Simulation summary

Q: What does r²SCAN give for a (11-20) film of tantalum nitride (TaN) (about 10 Å thick, with Nb for the outermost Ta)?
A: The workfunction is 4.06 eV.

Q: What does PBE+D3(BJ) give for body-centered cubic lithium(110) (14.6 Å film)?
A: The workfunction is 3.48 eV.
In the lab, Li (Im-3m) shows a work function of 2.9 eV.

Task: estimate the PBE result for tetragonal LaSi2NbO8 in I-4m2, No. 119 (remark: doubtful: it includes the strain energy of another functional's geometry).
Answer: formation enthalpy -2.69 eV per atom

Task: estimate the PBEsol+D3 result for the (11-20) facet of trigonal In2AlP3 (indium aluminum phosphide) in P3m1, No. 156 (4.1 Å film) (remark: doubtful: it includes the strain energy of another functional's geometry).
Answer: surface energy 0.76 J m⁻²

Task: estimate the revPBE result for the (11-20) facet of hexagonal silicon carbide (SiC) in P6_3/mmc, No. 194 (8.6 Å film).
Answer: workfunction 5.04 eV
In experiments on SiC (hexagonal, P63mc), the work function is 4.4 eV (300 K).

Q: What does PBE+D3(BJ) give for a sheet of HfTiS4 in P2/m (2 layers)?
A: The cleavage energy is 0.47 J m⁻².

Task: estimate the PBE0@PBE result for fluorite cadmium fluoride(110) in Fm-3m, No. 225 (15.2 Å film).
Answer: calculated Eg^dir 5.998 eV
In experiments on bulk CdF2 (Fm-3m), the smallest direct gap is 8.7 eV.

Task: estimate the PET-OMat-S+D3(BJ) (machine-learned potential) result for triclinic manganese disulfide (MnS2) in P-1, No. 2.
Answer: bulk modulus K 51 GPa
In the lab, MnS2 (hauerite, Pa-3) shows a bulk modulus of 76 GPa (static compression).